Calculated properties

compound	space group	case	functional	remark	result	experimental value
SSe3SnTi	P3m1, trigonal	at 1.5 GPa	r2SCAN	-	calculated band gap 0.28 eV	-
indium antimonide-I	-	uniaxial strain ∥ [110]: +2.4%	HSE06	doubtful: the gap is so narrow that the bands may be crossed or inverted	calculated lowest direct bandgap 0.115 eV	unstrained InSb (zinc blende, F-43m): band gap = 0.23 eV (literature experimental data extrapolated to 0 K)